DFT results

r²SCAN gives B2 TiZn (Pm-3m, #221) an average volume per atom of 15.2 Å^3/atom. r²SCAN gives hexagonal manganese monogermanide (P6₃/mmc, #194) (spin-restricted) an average volume per atom of 13.2 Å^3/atom. r²SCAN predicts that orthorhombic BaH₅IrSr (Imm2, #44) has an average volume per atom of 15.2 Å^3/atom. r²SCAN+rVV10 gives orthorhombic O₂PbTl₂ (Pnma, #62) an average volume per atom of 22.1 Å^3/atom. r²SCAN gives tetragonal BaMn₂CmO₆ (P4/mmm, #123) an average volume per atom of 11.7 Å^3/atom. r²SCAN+rVV10 gives AgBi2Se3Cl (P21/m) an average volume per atom of 25.4 Å^3/atom. In experiments on it, the volume is 25.25 Å³/atom (diffraction). r²SCAN+U predicts that rhombohedral Cl₆CoNa₃ (R-3, #148) has an average volume per atom of 24.1 Å^3/atom. r²SCAN+rVV10 gives Ba2P7Cl (P21/m) an average volume per atom of 25.2 Å^3/atom. In the lab, it shows a volume of 25.27 Å³/atom (diffraction). r²SCAN gives triclinic CaFe₄Li₄O₁₀Zn (P1, #1) an average volume per atom of 11.6 Å^3/atom. r²SCAN predicts that LuMgRh4Sn2 (R-3m) has an average volume per atom of 16.5 Å^3/atom. r²SCAN+U predicts that wolframite-type iron orthoniobate has an average volume per atom of 10.9 Å^3/atom. Experimentally, it has a volume of 10.82 Å³/atom (diffraction). r²SCAN+U predicts that Li4Mo3O8 (R3m) has an average volume per atom of 9.5 Å^3/atom. r²SCAN predicts that orthorhombic Ge₃MnRe (Pnc2, #30) has an average volume per atom of 15.5 Å^3/atom. r²SCAN gives TbCuSi (P63/mmc) an average volume per atom of 18.7 Å^3/atom. r²SCAN predicts that monoclinic terbium niobate (C2/m, #12) has an average volume per atom of 13.3 Å^3/atom. As measured, TbNbO4 (C2/c) has a volume of 12.99 Å³/atom (296 K, diffraction). r²SCAN gives YMnGa (P-62m) an average volume per atom of 20.6 Å^3/atom.